We ran DFT-r2SCAN on K2NiP2 [Cmcm, no. 63] and found that its mean atomic volume is 24.4 Å³/atom. Experiment gives it a volume of 24.76 Å³/atom (diffraction).
When KCa2Tl [Fm-3m, no. 225] is calculated with DFT-r2SCAN, the mean atomic volume is 32.9 Å³/atom.
When Ag2S4O13 [C2] is calculated with r2SCAN+rVV10, the mean atomic volume is 13.7 Å³/atom.
When MoAl5BC3 [P3m1, no. 156] is calculated with DFT-r2SCAN, the mean atomic volume is 11.8 Å³/atom.
We ran r2SCAN+rVV10 on Bi2Ge5Te8 [P-3m1, no. 164] and found that its mean atomic volume is 29.1 Å³/atom.
We ran DFT-r2SCAN on LaPd3O [P4/nmm] and found that its mean atomic volume is 17.9 Å³/atom.
When Cs4Cu3(SeO3)4 [P-1, no. 2] is calculated with r2SCAN+rVV10, the mean atomic volume is 20.5 Å³/atom.
We ran DFT-r2SCAN on ThN2 [C2/c, no. 15] and found that its mean atomic volume is 13.6 Å³/atom.
When Rb2LiFeF6 [P4/mmm, no. 123] is calculated with r2SCAN+U, the mean atomic volume is 14.6 Å³/atom. Experiment gives Rb2LiFeF6 (R-3m) a volume of 14.37 Å³/atom (diffraction).
When CaNi2Zn3 [P6/mmm, no. 191] is calculated with DFT-PBE, the mean atomic volume is 16.0 Å³/atom.
When Tl2O [R-3m, no. 166] is calculated with DFT-r2SCAN, the mean atomic volume is 23.9 Å³/atom. When Tl2O (R-3m) is measured, the volume is 22.51 Å³/atom (diffraction).
We ran DFT-r2SCAN on Co3Si4O12 [C2/m, no. 12] and found that its mean atomic volume is 11.5 Å³/atom.